DFT results

LAK predicts that ScRu6P4 (space group No. 187) has a V/N of 14 Å³/atom.
DFT (LDA) gives Mg2Hf5Zr3Zn2 (space group No. 44) (remark: doubtful: it includes the strain energy of another functional's geometry) an excess enthalpy over a mechanical mixture of P4/mmm MgZr4Zn and P4/mmm MgHf4Zn of 12.06 meV per atom.
PET-OMAD-S (machine-learned potential) gives HfPbGe2O8 (space group No. 65) a V/N of 11 Å³/atom.
DFT-r2SCAN predicts that Hf3SnO8 (space group No. 71) has a mass density of 8.681 g cm⁻³, an avg. NN distance r_NN of 2.075 Å, a unit cell dimension a of 6.434 Å, a lattice parameter b of 6.803 Å, a unit cell dimension c of 6.837 Å and a mean distance d_avg of the 6 nearest atoms from the Sn site of 2.074 Å.
DFT-PBEsol gives δ-TaNO a V/N of 13 Å³/atom. Measurements on TaNO (P21/c) find a volume of 10.66 Å³/atom (diffraction).
r2SCAN+SOC predicts that LiThNSe (space group R-3m) has an E_form of -1.9 eV per atom.
PET-OMAD-S (machine-learned potential) predicts that In4GaAs4Sb (space group No. 119) (+1.5% biaxial strain parallel to (001)) has a lowest zone-centre optic mode frequency (negative when imaginary) of 38.00 cm⁻¹.
DFT-r2SCAN gives CaAlGeH (space group P3m1) an E_form of -0.6 eV per atom.